According to r²SCAN, Lu3Si5N9O in Pbcm has a directional harmonic mean hole mass ⟨1/mh*⟩⁻¹ of 0.961 m₀.
At the PET-MAD-S 1.6 (machine-learned potential) level, Sr4Zn3Si in Pmm2, No. 25 shows a polycrystalline shear modulus in the Voigt-Reuss-Hill approximation of 17.05 GPa, a Young's modulus E in the Hill approximation of 42.72 GPa, a Poisson's ratio from the Hill-averaged bulk and shear moduli of 0.253, a longitudinal wave velocity of the polycrystalline aggregate of 3.632 km/s, a transverse elastic wave velocity in the polycrystal of 2.090 km/s and a ΘD (elastic) of 221.0 K.
At the r²SCAN level, Ir4Bi4TeS3 in R3 shows a directional harmonic mean hole mass ⟨1/mh*⟩⁻¹ of 0.353 m₀ and a median energy of optical transitions of 2.786 eV.
At the r²SCANh level, LuAlB2O6 in R-3, No. 148 shows an atomic volume of 9.5 Å³/atom.
At the GGA-PBEsol level, PbGeSeO6 in P312, No. 149 (remark: without LO-TO splitting) shows an ω_max(Γ) of 690 cm-1.
At the TASK level, CaMgLa2O5 in Immm, No. 71 (remark: doubtful) shows a me* of 1.30 m₀.
At the GGA-PBEsol level, Ca3Ga2O6 in I4/mmm, No. 139 (uniaxial strain ∥ [100]: +2%, transverse dimensions constant) shows an optical absorption threshold at 10 per micron of 4.197 eV, an optical reflectance for 589 nm light of 13.92 %, an optical constant n at 589 nm of 2.190, an extinction coefficient at 589 nm of 0.001, an optical constant n at 193 nm of 2.594 and an extinction coefficient at 193 nm of 0.916.
According to r²SCAN+rVV10, C8H7Cl4N2O2 in P21/m (at 3 GPa) has a DOS near EF (about ±0.4 eV) of 0.038 states/eV per atom.
According to evGW@r²SCAN, Sc6TeO12 in R-3, No. 148 (pressure: 4 GPa) has a calculated minimum direct energy gap of 6.934 eV and a median energy of optical transitions of 11.50 eV.
At the HSE level, WAs in Pnma, No. 62 ((001) biaxial strain, ε = +2%) shows an atomic volume of 16.4 Å³/atom.
At the PET-OMat-S+D3(BJ) (machine-learned potential) level, ScAlPAs in Cm, No. 8 shows an atomic volume of 19.7 Å³/atom.
According to PET-OMat-S (machine-learned potential), InCu2Sn4 in R-3m, No. 166 has an atomic volume of 23.7 Å³/atom.
At the GGA-PBEsol level, YZn2In in Cmcm, No. 63 shows a formation energy of -0.41 eV/atom.
According to LDA, Bi3SbS3 in P21/m, No. 11 ((100) biaxial strain, ε = -1%) has a calculated minimum direct energy gap of 0.695 eV.
Experimentally, Pu3Pb (Pm-3m) has a volume of 26.57 Å³/atom (diffraction). According to PET-OMat-S (machine-learned potential), Pu3Pb in P4mm, No. 99 has an atomic volume of 25.9 Å³/atom.
At the GGA-PBEsol level, CrFe5Si2 in I4/mmm, No. 139 (remark: doubtful) shows an elastic stiffness coefficient c13 of 236.2 GPa, an elastic stiffness coefficient c33 of 341.2 GPa, an elastic stiffness coefficient c44 of 196.5 GPa, a highest spin magnetic moment among all atomic sites of 2.308 μB, a Poisson's ratio from the Hill-averaged bulk and shear moduli of 0.292 and a longitudinal wave velocity of the polycrystalline aggregate of 7.248 km/s.
At the r²SCAN level, TiCo3 in R-3m, No. 166 (remark: doubtful) shows a crystal density of 8.026 g/cc, a nearest-neighbor distance averaged over all atoms of 2.482 angstrom, a cell length a of 5.072 angstrom, a lattice parameter c of 18.78 angstrom and an avg. NN distance at the Ti site (12 neighbors) of 2.554 angstrom.
According to HSE, SrRu2Ga2 in I4/mmm, No. 139 (remark: doubtful: it includes the strain energy of another functional's geometry) has a formation energy of -0.19 eV/atom.
At the BLYP level, Au2Si in Fm-3m, No. 225 shows a DOS near EF (about ±0.2 eV) of 0.402 states/eV per atom, a mean Fermi velocity ⟨vF⟩ of 10.44 10⁵ m/s, a polycrystalline shear modulus in the Voigt-Reuss-Hill approximation of 19.26 GPa, a Young's modulus E in the Hill approximation of 53.82 GPa, an elastic stiffness coefficient c11 of 117.5 GPa and an elastic stiffness coefficient c12 of 72.17 GPa.
At the GGA-PBEsol level, CrCo3 in I4/mmm (+1% biaxial strain in the (001) plane) (remark: doubtful) shows a cell length a of 3.482 angstrom, a lattice parameter c of 6.819 angstrom, a crystal density of 9.193 g/cc, a nearest-neighbor distance averaged over all atoms of 2.437 angstrom, a minimum first-shell coordination distance d_min of Cr of 2.437 angstrom and a maximum first-shell bond length around chromium of 2.462 angstrom.
According to HSE, PbCd2SnSe4 in Pmm2, No. 25 has a calculated energy band gap of 0.35 eV.
Experiment gives unstrained La2O2S (P-3m1) a volume of 19.70 Å³/atom (diffraction). According to GGA-PBEsol, hexagonal La2O2S in P-3m1 (+3% biaxial strain in the (0001) plane) has an atomic volume of 19.9 Å³/atom.
According to r²SCAN, Hg4ZnSeTe4 in I-4m2, No. 119 has an atomic volume of 32.9 Å³/atom.
According to HSE, Al8N7As in Fmm2, No. 42 has a calculated energy band gap of 1.90 eV.
According to r²SCAN+rVV10, Al3B4P5As2 in Imm2, No. 44 (remark: doubtful: it includes the strain energy of another functional's geometry) has a formation energy of -0.31 eV/atom.
At the HSE level, Mo2VSe6 in C2/m shows a calculated energy band gap of 0.00 eV.
According to r²SCAN+rVV10, LaW2Si2C in P4/mmm, No. 123 (remark: doubtful: it includes the strain energy of another functional's geometry) has a formation energy of -0.44 eV/atom.
According to LDA, MnRh3O8 in R-3m, No. 166 has a DOS near EF (about ±0.4 eV) of 0.734 states/eV per atom, a DOS spin polarization near EF of 8.34 % and a highest spin magnetic moment among all atomic sites of 2.349 μB.
In the lab, As (amorphous) shows a band gap of 1.18 eV (300 K). At the HSE06+D3(BJ) level, As in P42/mnm, No. 136 shows a calculated energy band gap of 0.00 eV.
At the GGA-PBEsol level, FeCo2PtN in P4/mmm, No. 123 ((001) biaxial strain, ε = +2%) shows an atomic volume of 11.0 Å³/atom.
According to MACE-MPA-0+D3(BJ) (machine-learned potential), B6As5Sb in Pm, No. 6 has a formation energy of 0.06 eV/atom.
At the LDA+SOC level, PdSn6 in P4/mmm, No. 123 shows a formation energy of -0.12 eV/atom.